DFT results

| Formula | Symmetry | System | expt. | Method | Remark | Result |
|---|---|---|---|---|---|---|
| α-SnS | Pnma | - | smallest direct gap = 1.28 eV (orthorhombic puckered-layer (Pmcn), 300 K, polarized reflection/transmission) | hybrid DFT (HSE06) | - | calculated minimum vertical gap between the valence and conduction bands 1.32 eV |
| hexagonal B4Rh6Sr (10-10) surface | P6/mmm | - | - | RPBE | - | CO adsorption energy (RPBE) -2.03 eV |
| orthorhombic SSb2Se2 | Pnma | - | - | r²SCAN+rVV10 | - | incompressibility 31 GPa |
| orthorhombic FeGdNi4 (131) surface | Cmmm | - | - | DFT (r2SCAN) | - | specific surface energy 2.03 J/m^2 |
| orthorhombic Er3HfN4 | Cmmm | neutral vacancy on the nitrogen sublattice | - | DFT (r2SCAN) | 4f moments left out | M_tot(with vacancy) − M_tot(pristine) 0.00 μB |
| orthorhombic Ca3Ga2Sn2 | Immm | - | - | DFT (r2SCAN) | - | E_form -0.68 eV atom⁻¹ |
| monoclinic Ag2CdGeS4 | Pc | - | - | DFT (r2SCAN) | - | incompressibility 58 GPa |
| orthorhombic As3Ge3Rb | Pnma | - | - | r²SCAN+rVV10 | - | density ρ 4.80 g/cc; energy relative to the most stable decomposition products -10 meV atom⁻¹; energy of cohesion 3.43 eV atom⁻¹ |
| LiMnI4 | P21/c | - | - | r²SCAN+rVV10 | - | net magnetic moment μ 0.00 μB/atom |
| Zr4TaGe4 | P41 | - | - | DFT (r2SCAN) | - | incompressibility 145 GPa |
| orthorhombic Cu2GaTe3 (112) surface | Imm2 | - | - | DFT (r2SCAN) | - | specific surface energy 0.41 J/m^2 |
| tetragonal As2BaOTi2 (001) surface | P4/mmm | another cut | - | DFT (r2SCAN) | - | specific surface energy 1.08 J/m^2 |
| orthorhombic Cs7Ge4Hg4RaTe16 | F222 | - | - | HSEsol | - | density ρ 6.13 g/cc; energy relative to the most stable decomposition products 37 meV atom⁻¹ |
| tetragonal As2CuGa3Te2 | P-4m2 | - | - | r²SCAN+rVV10 | - | volume 24.7 Å³ per atom |
| tetragonal Cd5STe4 | I-4 | - | - | r²SCAN+rVV10 | - | E_form -0.56 eV atom⁻¹ |
| Ni2CrSe4 | Imma | - | - | DFT (r2SCAN) | - | shear modulus 33 GPa; modulus of elasticity in tension 85 GPa |
| trigonal Si2Te3 | P-31m | - | Si2Te3 (P-31c): band gap = 2.2 eV | hybrid DFT (HSE06) | - | calculated electronic band gap 0.00 eV |
| monoclinic AsFe2S3 | Pm | - | - | DFT (r2SCAN) | - | largest atomic magnetic moment 1.00 μB; saturation magnetisation μ_0M_s 0.00 T; spin polarization ratio at the Fermi energy (absolute value) 0.00 %; energy by which FM order is favored over the best competing order -6 meV per magnetic atom |
| Sr2IrO4 | I41/acd | - | volume = 13.89 Å³/atom (diffraction) | DFT (r2SCAN) | - | volume 13.9 Å³ per atom |
| Sc2SbS | Pnma | (101) surface | - | DFT (r2SCAN) | - | E_vac − E_F 3.71 eV |
| triclinic O32Si7SnSr16 | P1 | - | - | r²SCAN0 | - | net magnetic moment μ 0.00 μB/atom |
| monoclinic BaSb2Se4 | P21/c | - | - | r²SCAN+rVV10 | - | density ρ 5.59 g/cc; energy relative to the most stable decomposition products -19 meV atom⁻¹; energy of cohesion 3.60 eV atom⁻¹ |
| trigonal AlFe2Tb (10-11) surface | P-3m1 | - | - | DFT (r2SCAN) | - | specific surface energy 1.59 J/m^2 |
| Ho2PtGa8 | P4/mmm | (113) surface | - | DFT (r2SCAN) | - | specific surface energy 0.94 J/m^2 |
| triclinic O32ReZr15 | P1 | - | - | DFT (r2SCAN) | - | E_form -3.58 eV atom⁻¹ |
| Y3Pd7As4 | C2/m | - | - | DFT (r2SCAN) | - | E_form -0.98 eV atom⁻¹ |
| double perovskite Ba2BiO6Y | Fm-3m | - | - | hybrid DFT (HSE06) | - | HSE06 Fermi surface complexity factor for electrons 2.5; effective mass m* of electrons along the axis of smallest mass from the HSE06 hybrid functional 0.48 m₀; largest principal electron effective mass (HSE06) 0.48 m₀; HSE06 minimum direct CB1–CB2 splitting near the CBM 2.34 eV; assured electron complexity factor (HSE06) 1; assured electron density-of-states effective mass (HSE06) 0.44 m₀ |
| Cu2ZnSnTe2Se2 | P1 | (101) surface | - | DFT (r2SCAN) | - | specific surface energy 0.38 J/m^2 |
| Dy2Ga2Al | C2/m | - | - | DFT (r2SCAN) | 4f moments left out | net magnetic moment μ 0.13 μB/atom |
| rhombohedral C5Sc8 | R-3m | - | - | r²SCAN+rVV10 | - | E_form -0.60 eV atom⁻¹ |
| orthorhombic GaInMgO4 (100) surface | Imma | - | - | DFT (r2SCAN) | - | specific surface energy 1.50 J/m^2 |
| rhombohedral BrNPa | R-3m | - | - | optB86b-vdW | - | volume 22.0 Å³ per atom |